{"formula": "alpha-stannous oxide", "case": "2D form, 3-layer slab", "lab value": "SnO (P4/nmm): ionisation energy = 4.65 eV (film, p-type, measured in air, photoelectron spectroscopy in air)", "xc": "vdW-DF-C09", "ionisation energy [eV]": 4.21}
{"formula": "Sc2AlN3", "sg": "P4/mmm", "case": "C substituting for N (next to 2 Al and 4 Sc), 1 in 24", "xc": "r2SCAN", "a [Å]": 3.112, "cell length c [Å]": 13.07, "avg. dopant–NN distance (6 neighbors) [Å]": 2.186, "relative variation of the volume per atom [%]": 0.555}
{"formula": "LaCu2Ge2", "sg": "I4/mmm", "case": "(100) surface, 4.2 Å film", "xc": "PBE", "E_vac − E_F [eV]": 3.92}
{"formula": "O4 Pb3 Sn1", "sg": "I4mm, #107", "xc": "LDA", "remark": "doubtful: it includes the strain energy of another functional's geometry", "enthalpy of formation [eV atom⁻¹]": -1.44}
{"formula": "Br4 Cl2 Cs1 Rb1 Sn1", "sg": "I-4m2, #119", "xc": "LDA", "remark": "doubtful", "direction-averaged hole mass m_h (harmonic mean) [m₀]": 0.893}
{"formula": "Be1 Ni1", "sg": "Pm-3m, #221", "case": "(110) surface plane, thickness t = 5.5 Å", "xc": "r2SCAN+rVV10", "mean density of states in a window of roughly ±0.2 eV centred on E_F [states/eV per atom]": 0.413}
{"formula": "Ba2 Cl2 P1 Rb1", "sg": "P-6m2, #187", "xc": "PBEsol", "a [Å]": 4.470, "cell length c [Å]": 12.04, "calculated density [g/cc]": 3.681, "mean NN distance [Å]": 3.215, "shortest interatomic distance [Å]": 3.144}
{"formula": "tetragonal rutile stannic oxide", "case": "P_O, 1 of 16 replaced", "xc": "MACE-MPA-0 (machine-learned potential)", "substitution energy [eV]": 6.43}
{"formula": "Mo1 S4 W1", "sg": "Pmma, #51", "case": "2D form, 4-layer slab", "xc": "PBE+D3(BJ)", "ionisation energy [eV]": 5.23}
{"formula": "Ca2 O6 Ti1 Zr1", "sg": "Fm-3m, #225", "xc": "r2SCAN", "remark": "doubtful", "direction-averaged hole mass m_h (harmonic mean) [m₀]": 1.241}
{"formula": "Si6 V1 W2", "sg": "Immm, #71", "xc": "MACE-MPA-0 (machine-learned potential)", "modulus of rigidity (Hill average) [GPa]": 166.3, "Young's modulus (Voigt–Reuss–Hill average) [GPa]": 412.7, "Poisson's ratio (Voigt–Reuss–Hill average)": 0.241, "speed of sound (longitudinal, polycrystalline) [km s⁻¹]": 7.747, "v_t (polycrystal) [km s⁻¹]": 4.526, "Debye temperature from elastic constants [K]": 630.0}
{"formula": "SZO (SrZrO3)", "sg": "Imma, #74", "lab value": "SrZrO3 (Pnma): volume = 13.79 Å³/atom (diffraction)", "xc": "rigid-ion Morse (force field)", "average volume per atom [Å3/atom]": 14.1}
{"formula": "cadmium zirconate (CdZrO3)", "sg": "R3c, #161", "xc": "LDA", "electron band mass [m₀]": 0.42}
{"formula": "In1 N6 Sc5", "sg": "C2/m, #12", "case": "(100) surface plane, thickness t = 9.6 Å", "xc": "TPSS", "ionisation energy [eV]": 3.35}
{"formula": "alpha-potassium hydrogen difluoride", "sg": "I4/mcm, #140", "lab value": "a = 5.681, c = 6.824 Å (tetragonal)", "xc": "PBEsol", "a [Å]": 5.616, "cell length c [Å]": 6.733}
{"formula": "Li2 N3 Na1 O6", "sg": "Imm2, #44", "xc": "PBEsol", "mean clamped-ion dielectric constant": 2.590, "orientationally averaged refractive index in the long-wavelength limit": 1.609}